La2ScFeO6 (P4/mmm), at 3 GPa by PBE → density of states within about 0.2 eV of the Fermi level 0.404 states/eV per atom, spin polarisation near the Fermi level -77.19 %
hexagonal Rb2ThF6 (P-62m) by r2SCAN → formation energy -3.88 eV per atom
rhombohedral AlSc<sub>2</sub>In<sub>2</sub>N<sub>5</sub> (aluminum scandium indium nitride) (R3m) by PBE → hole mass (harmonic mean over directions) 0.694 m_e
BaSrTi2O6 (Amm2), +3% biaxial strain in the (001) plane, other dimensions held by rigid-ion Morse (force field) (remark: doubtful) → energy relative to the unstrained cell 25.80 meV/atom, mean in-plane stress, positive in tension 10.30 GPa
monoclinic Ge<sub>5</sub>Si<sub>9</sub> (C2), +1.6% (001) biaxial strain, out-of-plane dimension fixed by GFN1-xTB (tight binding) → hole mass (harmonic mean over directions) 0.254 m_e, energy relative to the unstrained cell 6.373 meV/atom, mean in-plane stress, positive in tension 2.668 GPa
hexagonal intermetallic Ru<sub>9</sub>Rh (P-6m2), +2.4% (0001) biaxial strain, out-of-plane dimension fixed by GFN1-xTB (tight binding) → energy relative to the unstrained cell 23.98 meV/atom, mean in-plane stress, positive in tension 10.04 GPa
tetragonal NbNO (I4<sub>1</sub>md) by PBE0@PBE → theoretical smallest direct gap 3.470 eV; vs expt.: NbNO (P21/c): optical gap 2.1 eV (at an unstated temperature, on a film)
MgCdZnO3 (P3m1) by r2SCAN → volume 13.2 Å³ per atom
cubic Pr<sub>6</sub>Ni<sub>6</sub>P<sub>17</sub> (praseodymium nickel phosphide) (I-43m) by PBE → formation energy -0.89 eV per atom
monoclinic TaVMoO<sub>8</sub> (tantalum vanadium molybdenum oxide) (Cm), (100)-plane biaxial strain: -3% by r2SCAN → longest distance from Mo to its first shell of neighbours 2.113 Å, strain normal to the (100) plane 2.333 %
orthorhombic KTlAl<sub>2</sub>H<sub>8</sub> (potassium thallium aluminum hydride) (Cmmm) by PBEsol → volume 11.2 Å³ per atom
tetragonal Sr2HfRuO6 (P4/mmm) by PBE → density of states within about 0.2 eV of the Fermi level 0.481 states/eV per atom
4H-SnS2 (P63mc) by PBE+D3(BJ) → hole mass (harmonic mean over directions) 0.756 m_e
orthorhombic ScMnNi<sub>2</sub>P<sub>2</sub> (scandium manganese nickel phosphide) (Pmn2<sub>1</sub>) by PBEsol → longest distance from Sc to its first shell of neighbours 2.815 Å
orthorhombic Mn<sub>2</sub>Ti<sub>4</sub>Si<sub>2</sub>Ge<sub>3</sub> (Ibam) by PBE → largest spin moment on one atom 3.000 μB
Ag2MnSi (Fm-3m) by PBE → formation energy 0.29 eV per atom
PbGe2SiS5 (Cm), on the lattice of PbGe2SiSe5 by PBE → electron effective mass 0.68 electron masses
HfTe2 (P-3m1), +1.2% uniaxial strain along [0001] by PBE+D3(BJ) → mean transverse strain -0.158 %
cubic intermetallic TaAg<sub>3</sub> (Pm-3m), uniaxial strain ε = -3% along [111] by EAM (force field) → energy relative to the unstrained cell 8.570 meV/atom, uniaxial stress, positive in tension -5.463 GPa
LaFeTe3 (Pm-3m) by PBE → magnetic moment 0.57 μB per atom
ilmenite-type ZnSnO<sub>3</sub> by PBEsol → theoretical band gap 1.39 eV; vs expt.: band gap 3.7 eV (powder, optical absorption)
TiVSiGe (Pm) by PET-MAD-S 1.6 (machine-learned potential) → volume 14.4 Å³ per atom
HfNb3Si2C6 (P3m1) by r2SCAN → volume 13.2 Å³ per atom
tetragonal AuReO<sub>4</sub> (gold rhenium oxide) (I4<sub>1</sub>/a) by PBEsol0 → theoretical band gap 3.67 eV